Computed values

Al10Ru2Sr [Cmcm] | r2SCAN meta-GGA | elastic stiffness constant C11: 215 GPa | elastic stiffness constant C12: 54.1 GPa | elastic stiffness constant C13: 60.7 GPa | elastic stiffness constant C22: 243 GPa | elastic stiffness constant C23: 57.0 GPa | elastic stiffness constant C33: 203 GPa
RuTiSrO6 [P2] | r2SCAN meta-GGA | E_f: -2.28 eV/atom
TmYO4H2 [Pm] | r2SCAN meta-GGA | effective mass of holes in the a direction: 0.88 m_e | hole effective mass along [010]: 1.4 m_e | out-of-plane hole effective mass (⊥ ab): 19 m_e
C2H5FeN2O2S [P21/c] | r2SCAN+rVV10 | number of 3d electrons per iron atom in filled states: 6.5 | barycentre of the filled part of the Fe 3d band referenced to the valence band edge Ev: -1.92 eV | number of 2p electrons per carbon atom in filled states: 3.1 | barycentre of the filled part of the C 2p band referenced to the valence band edge Ev: -4.97 eV | number of 2p electrons per oxygen atom in filled states: 3.9 | barycentre of the filled part of the O 2p band referenced to the valence band edge Ev: -6.13 eV
V4GaCu3O14 [P1] | r2SCAN+U | elastic stiffness constant C24: -10.4 GPa | elastic stiffness constant C25: 0.9 GPa | elastic stiffness constant C26: -24.2 GPa | elastic stiffness constant C34: -23.1 GPa | elastic stiffness constant C35: -17.6 GPa | elastic stiffness constant C36: -21.8 GPa
rhombohedral Ti2CuS4 | r2SCAN meta-GGA | atomic volume: 17.6 Å3/atom; vs experimental value: volume 17.72 Å³/atom (293 K, diffraction)
Be2MgCaH8 [P-3] | HSE06 hybrid DFT | calculated energy band gap: 5.19 eV
parascandolaite (MgKF3) | r2SCAN meta-GGA | bandgap pressure coefficient αP: 101 meV/GPa | calculated V(dE_g/dV): -7.90 eV | calculated direct-gap volume deformation potential aV: -7.90 eV | incompressibility K: 78.1 GPa; vs experimental value: bulk modulus 75.6 GPa (cubic perovskite, 298 K, adiabatic, from single-crystal elastic constants, ultrasonic pulse)
Ag3CuSr4 [Pmm2] | r2SCAN meta-GGA | atomic volume: 30.8 Å3/atom
TcHg2I8 [C2/m] | r2SCAN+rVV10 | calculated energy band gap: 0.70 eV
RbGa(SeO4)2 [C2/m] | r2SCAN meta-GGA | electric field gradient (EFG) Vzz at rubidium nuclei: -4.27 ×10²¹ V/m² | asymmetry parameter of the electric field gradient at Rb: 0.38 | magnitude of the Rb quadrupole coupling constant: 13.8 MHz | highest-frequency Rb NQR line: 7.06 MHz | electric field gradient (EFG) Vzz at gallium nuclei: 1.40 ×10²¹ V/m² | asymmetry parameter of the electric field gradient at Ga: 0.79
Ca2NF [Fd-3m] | r2SCAN meta-GGA | E_hull: 0.0 meV per atom | atomisation energy per atom: 4.72 eV/atom | calculated density: 3.07 g/cm3
C3H5N3O8 [Cmc21] | r2SCAN+rVV10 | Bader partial charge averaged over C sites: 0.37 e | Bader partial charge averaged over H sites: 0.13 e | Bader partial charge averaged over O sites: -0.50 e | Bader partial charge averaged over N sites: 0.75 e
CuBaO2Br [Cmcm] | r2SCAN meta-GGA | K/G: 2.28 | compressional wave velocity: 3.91 km s⁻¹ | sound velocity vT (shear mode): 2.06 km s⁻¹ | average elastic wave velocity vm: 2.30 km s⁻¹ | Debye temperature: 245 K | minimum lattice thermal conductivity κ_min: 0.57 W/(m K)
Sn2Au2La3 [C2/m] | r2SCAN meta-GGA | number of 5d electrons per lanthanum atom in filled states: 2.1 | centre of gravity of the occupied La 5d states with respect to the Fermi energy: -2.20 eV | number of 4f electrons per lanthanum atom in filled states: 0.2 | centre of gravity of the occupied La 4f states with respect to the Fermi energy: -1.83 eV | number of 5d electrons per gold atom in filled states: 9.6 | centre of gravity of the occupied Au 5d states with respect to the Fermi energy: -4.91 eV
K2NpF6 [Immm] | r2SCAN meta-GGA | Np-projected spin moment magnitude from a calculation with spin-orbit coupling: 2.49 μ_B | total spin magnetization with SOC: 2.89 μB per formula unit
RbK(OH)Cl [P21/m] | r2SCAN shifted to the HSE06 gap | energy at which direct absorption first reaches 1 per micrometre: 5.56 eV | calculated onset–gap separation (E_onset − E_gap): 0.15 eV | energy at which direct absorption first reaches 10 per micrometre: 7.15 eV | direct optical absorption coefficient α at λ = 589 nm: 0.00 per μm | η_max of an ideal 0.5 μm thick solar cell (direct transitions only): 0.0 %
PdMo2Ti3 [P4/mmm] | r2SCAN meta-GGA | reflectance dip wavelength: 400 nm | dip reflectivity R_dip: 50 %
NbRu2P12 [C2/c] | r2SCAN meta-GGA | electric field gradient (EFG) Vzz at niobium nuclei: -4.71 ×10²¹ V/m² | asymmetry parameter of the electric field gradient at Nb: 0.38 | magnitude of the Nb quadrupole coupling constant: 36.5 MHz | highest-frequency Nb NQR line: 6.01 MHz | electric field gradient (EFG) Vzz at ruthenium nuclei: 6.18 ×10²¹ V/m² | asymmetry parameter of the electric field gradient at Ru: 0.68
ThPoO [P4/nmm] | r2SCAN+rVV10 | E_hull: 0.0 meV per atom | atomisation energy per atom: 6.63 eV/atom | calculated density: 10.16 g/cm3 | formation enthalpy with spin-orbit coupling: -2.697 eV/atom
Pu2NpBa3O9 [P-3m1] | r2SCAN+U | calculated energy band gap: 1.45 eV
PaCe2Rb3Se6 [C2/m] | r2SCAN+rVV10 | E_f: -1.85 eV/atom
Ti2Gd3NaSb2O14 [C2/m] | r2SCAN meta-GGA | number of 5s electrons per antimony atom in filled states: 0.7 | barycentre of the filled part of the Sb 5s band referenced to the valence band edge Ev: -8.23 eV | number of 5p electrons per antimony atom in filled states: 1.0 | barycentre of the filled part of the Sb 5p band referenced to the valence band edge Ev: -4.98 eV | number of 2p electrons per oxygen atom in filled states: 5.0 | barycentre of the filled part of the O 2p band referenced to the valence band edge Ev: -2.42 eV
PbZnVO4(OH) [Pnma] | r2SCAN meta-GGA | calculated smallest direct gap including spin–orbit coupling (SOC): 3.06 eV